Simulation summary

[PET-MAD-S 1.6 (machine-learned potential)] monoclinic In2Al5GaAs5N3 [Pm]: longitudinal speed of sound in a polycrystal = 5.658 km/s, transverse speed of sound in a polycrystal = 3.160 km/s, elastic Debye temperature = 396.4 K
[HSE06@PBE] rock salt ZnO, (001) surface plane, 4.3 Å film: calculated smallest direct gap = 3.540 eV; vs experimental value: bulk ZnO (P63mc): band gap = 3.4 eV
[PBE] cubic perovskite KZnF3 [Pm-3m]: static dielectric constant = 10.1; vs experimental value: static permittivity = 8.6 (single crystal, infrared reflectivity at room temperature)
[PBE+D3(BJ)] tetragonal PdAs2 [I4/mmm], nanosheet, 2 layers: calculated band gap = 0.00 eV
[LDA] ScGa2PO7 [Cm]: density = 4.332 g/cm³, mean distance to the nearest neighbour = 1.710 Å, lattice constant a = 6.468 Å, lattice constant b = 7.645 Å, lattice constant c = 5.365 Å, β of the conventional cell = 108.9 °
[PBE] IrRh3As4I4, nanosheet (remark: doubtful): density of states within about 0.4 eV of the Fermi level = 0.598 states/eV per atom
[vdW-DF2] orthorhombic AgCuS [Pnma], point defect P(S), 12.5% P: calculated widest gap near the Fermi level = 0.284 eV, calculated gap between filled and empty levels = 0.000 eV; vs experimental value: undoped AgCuS (room-temperature orthorhombic (beta), Cmc21): band gap = 1.25 eV (powder, 300 K, diffuse reflectance)
[PBEsol] Fe8S4Te3Se, nanosheet (remark: doubtful): work function = 4.85 eV
[r2SCAN] trigonal W2MoCrN4 [P-3m1], point defect V(W)[0], 32-atom cell (remark: doubtful): mean outward shift of the defect site's first shell of neighbours = 0.059 Å, largest shift of a host atom = 0.362 Å
[PBE] Ni2Si [Fm-3m]: density of states within about 0.2 eV of the Fermi level = 0.709 states/eV per atom, mean Fermi velocity = 4.295 10⁵ m/s
[AM05] orthorhombic TaNb [Cmmm]: density of states within about 0.2 eV of the Fermi level = 1.365 states/eV per atom, mean Fermi velocity = 5.500 10⁵ m/s
[LDA] tetragonal Ge5SiN8 [I-4], point defect Sb(Ge) (site 2 of 2), 1 in 10: calculated widest gap near the Fermi level = 1.186 eV, calculated gap between filled and empty levels = 0.000 eV
[PBE] θ-Al2Cu [I4/mcm], (101) surface, 7.6 Å film: work function = 4.44 eV
[PBE] tetragonal AlCu [P4/mmm]: density of states within about 0.4 eV of the Fermi level = 0.299 states/eV per atom, Drude plasma energy (mean over directions) = 8.071 eV, Drude plasma energy (in the basal plane) = 7.484 eV, Drude plasma energy (along c) = 9.133 eV, resistivity times mean free path, ρλ (mean over directions) = 8.262 10⁻¹⁶ Ω m², resistivity times mean free path, ρλ (in the basal plane) = 9.527 10⁻¹⁶ Ω m²
[PBEsol] zinc blende AlAs, (110) surface plane, 14.1 Å film: electron affinity = 4.61 eV; vs experimental value: AlAs (zincblende, F-43m): electron affinity = 3.5 eV (298 K)
[r2SCAN] monoclinic HfZrTi2N4 [C2/m], point defect V(N)[0] (next to 2 Hf, 3 Ti and 1 Zr), 32-atom cell: density of states within about 0.4 eV of the Fermi level = 0.394 states/eV per atom
[PBE0@PBE] Al2Se3 [Cc], (010) surface, 13.4 Å film: electron affinity = 3.46 eV
[PBE] InBi [P4/nmm], Zn substituting for In, 1 in 16: density of states within about 0.4 eV of the Fermi level = 0.402 states/eV per atom
[PBE+D3(BJ)] monoclinic Ga6TeSe3S2 [Cm]: volume = 24.4 Å³/atom
[PBEsol] orthorhombic GeSi5 [Imm2], (100) surface plane, 3.9 Å film, hydrogen-capped: electron affinity = 3.05 eV
[PBEsol] monoclinic TiSiO4 [P2]: lattice constant a = 5.813 Å, lattice constant b = 5.326 Å, lattice constant c = 9.230 Å, density = 2.440 g/cm³, mean distance to the nearest neighbour = 1.676 Å, β of the conventional cell = 90.09 °
[PBEsol] GaAl2As2P [P3m1], (11-20) surface, 7.9 Å film: electron affinity = 4.30 eV
[HSEsol] rhombohedral InScNP [R3m]: calculated widest gap near the Fermi level = 0.806 eV, calculated gap between filled and empty levels = 0.806 eV
[HSE06@PBE] CuAu-ordered GaAlN2 [P-4m2]: calculated widest gap near the Fermi level = 3.950 eV, calculated gap between filled and empty levels = 3.950 eV
[HSE06] Hg3SeTe2 [P3m1], (11-20) surface, 6.8 Å film: electron affinity = 4.08 eV
[PBEsol+D3] CuAu-ordered InGaP2 [P-4m2]: elastic Debye temperature = 345.1 K
[optB88-vdW] rhombohedral VBr3 [R-3]: volume = 26.6 Å³/atom
[PBE] δ-AuSn [P63/mmc], (10-10) surface, 15.3 Å film: work function = 4.15 eV
[r2SCAN] orthorhombic GeSiO4 [Cmmm], (100) surface plane, 9.1 Å film: ionization energy = 8.18 eV
[PBE] rhombohedral Ag2ClBr [R-3m]: volume = 23.4 Å³/atom
[revPBE] β-Nb2N, (10-10) surface plane, 9.1 Å film: density of states within about 0.2 eV of the Fermi level = 0.709 states/eV per atom
[PBEsol] rhombohedral TiTaSi2 [R-3m], point defect Zr(Ta), 14.3% Zr: density of states within about 0.4 eV of the Fermi level = 0.533 states/eV per atom